{"formula": "Al2 Ca6 N1", "sg": "C2/m", "xc": "MACE-MPA-0 (machine-learned potential)", "cell volume per atom [A^3/atom]": 27.8}
{"formula": "rocksalt CaTe", "observed": "volume 31.93 Å³/atom (diffraction)", "xc": "PET-MAD-S 1.6 (machine-learned potential)", "cell volume per atom [A^3/atom]": 32.6}
{"formula": "P2 Sc1 Ta1", "sg": "P4/mmm", "xc": "SevenNet-0 (machine-learned potential)", "cell volume per atom [A^3/atom]": 17.0}
{"formula": "graphite (C)", "sg": "P6₃/mmc", "observed": "volume 8.82 Å³/atom (diffraction)", "xc": "DFT-LDA", "cell volume per atom [A^3/atom]": 8.6}
{"formula": "orthorhombic SrCuO₂", "case": "biaxial ε∥ = -2%, (010) plane", "xc": "GGA-PBEsol", "cell volume per atom [A^3/atom]": 13.6}
{"formula": "Hg2 S1 Se2 Zn1", "sg": "P3m1", "xc": "r2SCAN+SOC", "cell volume per atom [A^3/atom]": 25.8}
{"formula": "Mg1 O3 V1", "sg": "Cmcm", "observed": "Mg1 O3 V1 (Cmmm): volume 13.88 Å³/atom (diffraction)", "xc": "HSE", "cell volume per atom [A^3/atom]": 13.8}
{"formula": "As2 Ba1 O4", "sg": "R-3m", "xc": "HSE06+D3", "cell volume per atom [A^3/atom]": 17.0}
{"formula": "Hf1 O4 Sr2", "sg": "Pbam", "case": "biaxial ε∥ = +3%, (001) plane", "xc": "PET-OMat-S (machine-learned potential)", "cell volume per atom [A^3/atom]": 15.9}
{"formula": "La1 O6 Sr2 Ta1", "sg": "C2/m", "xc": "SevenNet-0 (machine-learned potential)", "cell volume per atom [A^3/atom]": 15.5}
{"formula": "Ga2 N3 Sc1", "sg": "Immm", "xc": "r²SCAN", "cell volume per atom [A^3/atom]": 10.2}
{"formula": "I2 O1 Os1", "sg": "Immm", "xc": "vdW-DF-cx", "cell volume per atom [A^3/atom]": 23.8}
{"formula": "B2 Ca1 Pt3", "sg": "P6/mmm", "xc": "MS-PBEl", "cell volume per atom [A^3/atom]": 13.9}
{"formula": "As4 Si1 Sn1 Zn2", "sg": "I-42m", "xc": "r²SCAN", "cell volume per atom [A^3/atom]": 23.2}
{"formula": "Cd1 Mg1 Pd3 Si1", "sg": "R3m", "xc": "GGA-PBEsol", "cell volume per atom [A^3/atom]": 15.9}
{"formula": "Cd1 S3 Se1 Zn3", "sg": "R3m", "xc": "AM05", "cell volume per atom [A^3/atom]": 21.5}
{"formula": "Ca1 Ga2 Mg1 Pd2", "sg": "P-3m1", "xc": "GAM", "remark": "doubtful: it relaxed to a cell whose proportions differ from the given one's by over 8%", "cell volume per atom [A^3/atom]": 19.6}
{"formula": "Cd2 Mg1 S2 Te1", "sg": "P3m1", "xc": "DFT-LDA", "cell volume per atom [A^3/atom]": 26.2}
{"formula": "rocksalt MgSe", "sg": "Fm-3m", "xc": "MS-PBEl", "cell volume per atom [A^3/atom]": 20.8}
{"formula": "zincblende SiGe", "xc": "AFQMC", "cell volume per atom [A^3/atom]": 21.1}
{"formula": "Cu1 N1 Sc1 Y2", "sg": "P4/mmm", "xc": "r2SCAN+D3(BJ)-ATM", "cell volume per atom [A^3/atom]": 19.5}
{"formula": "MgLaSn2", "sg": "P4/mmm", "xc": "MACE-MPA-0 (machine-learned potential)", "cell volume per atom [A^3/atom]": 26.8}
{"formula": "Ag1 Ir1 Sc2", "sg": "P4/mmm", "xc": "GGA-PBEsol", "cell volume per atom [A^3/atom]": 17.5}
{"formula": "Cs2 S3 Te1 Y2", "sg": "P3m1", "case": "biaxial ε∥ = -3%, (0001) plane", "xc": "SCAN", "cell volume per atom [A^3/atom]": 29.9}